DFT results

When Y2IrAl8 (space group P4/mmm, No. 123) is calculated with DFT (r2SCAN), the formation enthalpy is -0.60 eV per atom.
When interstitial Mg (Mg_{i}) in silver thiophosphate (Ag3PS4) (space group Pmn2_1, No. 31) is calculated with r2SCAN, against HSE06's band edges, the depth of the donor charge transition level from the CBM is 0.92 eV and the min(ET − EV, EC − ET) for the deepest defect level is 0.92 eV.
We ran DFT (r2SCAN) on DyIr3B2 (space group P6/mmm, No. 191) and found that its mass per unit volume is 15.80 g/cc, its decomposition energy (negative if stable) is 5 meV atom⁻¹ and its density of states at the Fermi level is 0.28 per eV per atom.
When a neutral Ni vacancy (V_{Ni}) in MgNiO2 (space group P4/mmm, No. 123) is calculated with r2SCAN+U with the RPA's correction, the V_Ni formation energy (RPA-corrected) is 3.30 eV.
When interstitial C (C_{i}) in CaCl2-type platinum dioxide is calculated with DFT (r2SCAN), the C binding energy (one added atom) is -2.68 eV, the change in cell volume induced by one extra carbon atom is 11.3 Å3 and the change in total cell magnetisation on addition of one carbon atom is 0.00 μB.
We ran r2SCAN+rVV10 on the (011) surface of Tl3GeTe3 (space group P-1) and found that its surface energy σ is 0.26 J/m^2.
We ran r2SCAN+rVV10 on Nb2PdSe6 (space group C2/m, No. 12) and found that its exfoliation energy is 22.99 meV/Å^2.
We ran DFT (r2SCAN) on Zr8N5 (space group P-4m2, No. 115) and found that its elongation of the Wulff shape is 1.01, its flatness of the Wulff construction is 1, its fraction of the Wulff shape covered by the predominant {hkl} family is 57 %, its average surface energy of the equilibrium crystal shape is 1.73 J/m^2 and its nanoparticle formation energy (size 5 nm) is -1.296 eV per atom.
We ran a learned potential, on slabs that it relaxed and DFT didn't on Sc2Ru3Si4 (space group C2/c) (face: (0 0 1)) and found that its Wulff-averaged surface energy from slabs optimized by a machine learning interatomic potential without DFT relaxation is 2.39 J/m^2, its relative area of the predominant {hkl} family on the equilibrium crystal shape (ECS), from MLIP-optimized slabs without DFT reoptimization is 9.6 %, its equilibrium morphology flatness from MLFF-optimised slabs without DFT re-optimisation is 1.06, its elongation of the equilibrium crystal shape from slabs relaxed with a machine-learned potential rather than DFT is 1.03, its equilibrium morphology sphericity (slabs optimised by ML potential, not by DFT) is 0.97 and its area fraction of {001} facets in the Wulff shape (MLIP-relaxed slabs, no DFT relaxation) is 10 %.
When ScNbN2 (space group P6_3/mmc, No. 194) is calculated with r2SCAN, harmonic, the r2SCAN-calculated lowest optical vibrational frequency at Γ (minus sign for imaginary modes) is 140 cm^-1, the ω_max(Γ) (r2SCAN, no LO-TO splitting) is 704 cm^-1, the ω_min at cell-doubling q-points (r2SCAN, negative if imaginary) is 84 cm^-1, the frequency of the most unstable phonon mode from r2SCAN (negative, or 0 if all modes are stable) is 0 cm^-1, the upper limit of the r2SCAN phonon spectrum is 707 cm^-1 and the average phonon frequency ⟨ω⟩ calculated with r2SCAN is 414 cm^-1.
When Sc3Ti5N8 (space group R-3m, No. 166) is calculated with DFT (r2SCAN), the formation enthalpy is -2.03 eV per atom.
When ZrV2 (Fd-3m) is measured, the volume is 17.23 Å³/atom (diffraction). When cubic Laves phase ZrV2 (spin-restricted) is calculated with DFT (r2SCAN), the volume per atom is 16.4 Å³/atom.
We ran DFT (r2SCAN) on LaZn3Ge (space group I4mm, No. 107) and found that its compression modulus is 81 GPa.
We ran HSE06, on the structure from r2SCAN+U on kutnohorite CaMn(CO3)2 and found that its HSE06 electronic dielectric constant is 2.78.
When ScMnSi (space group P-62m, No. 189) is calculated with DFT (r2SCAN), the largest atom-resolved magnetic moment is 3.39 μB, the μ0M is 0.00 T, the magnitude of the spin polarisation of the Fermi-level density of states is 0.00 % and the energy by which FM order is favored over the best competing order is -72 meV per magnetic atom.
We ran DFT (r2SCAN) on HfTi5C3 (space group C2/m, No. 12) and found that its magnetic moment per atom is 0.00 μB/atom.